First-principles data

When 2H-MoSSe (+2% (0001) biaxial strain, out-of-plane dimension fixed) is calculated with DFT (LDA), the calculated smallest direct gap is 1.359 eV. We ran vdW-DF-C09 on Pd2BC2 (I4/mmm) and found that its density of states within about 0.2 eV of the Fermi level is 0.414 states/eV per atom. We ran DFT-r2SCAN on Na4ClF3 (Pm-3m) (remark: doubtful: it includes the strain energy of another functional's geometry) and found that its energy of mixing from NaCl and NaF in the Fm-3m structure is 139.9 meV/atom. We ran MACE-MPA-0 (machine-learned potential) on TiAgNiAl (P4mm) and found that its energy of formation is -0.29 eV per atom. Measurements on ZnTe (F-43m) find an electron mobility of 340 cm²/(V s) (298 K) and a hole mobility of 0.01 m²/(V s) (300 K, p-type). We ran PBEsol on HSE06 bands + SOC on ZnTe (F-43m) and found that its electron mobility at 300 K (mean over directions) is 1425 cm²/(V s) and its hole mobility at 300 K (mean over directions) is 168.5 cm²/(V s). When TaRuRhCu (P4mm) (at the lattice parameters of TaRuRhAl) is calculated with rev-vdW-DF2, the density of states within about 0.2 eV of the Fermi level is 0.512 states/eV per atom and the mean Fermi velocity is 3.891 10⁵ m/s. Measurements on ZnS (zincblende, F-43m) at ambient pressure find an electron mass of 0.34 m_e (average mass at zone centre). When sphalerite (ZnS) (under 7.5 GPa) is calculated with DFT-PBEsol, the mean electron mass is 0.18 electron masses. We ran DFT-PBEsol on AlCu3 (Pmmm) (at the lattice parameters of NiCu3) and found that its resistivity at 300 K is 3.0 μΩ cm. We ran optB86b-vdW on BeCdSSe (P3m1) (-1.5% biaxial strain in the (0001) plane) and found that its hole mass (harmonic mean over directions) is 0.325 m_e, its energy relative to the unstrained cell is 3.420 meV/atom and its mean in-plane stress, positive in tension is -1.625 GPa. When YSc2AlN4 (Cmmm) is calculated with DFT-PBEsol, the lowest optical phonon at the zone centre (negative if imaginary) is 125.6 cm⁻¹. When Sc2BC2 (I4/mmm) is calculated with MACE-MPA-0 (machine-learned potential), the energy of formation is -0.63 eV per atom. We ran DFT (LDA) on B2 CaTl and found that its density of states within about 0.2 eV of the Fermi level is 0.473 states/eV per atom, its mean Fermi velocity is 9.014 10⁵ m/s, its shear modulus (Hill average) is 21.93 GPa, its Young's modulus (Hill average) is 56.24 GPa, its elastic constant C11 is 56.58 GPa and its elastic constant C12 is 36.26 GPa.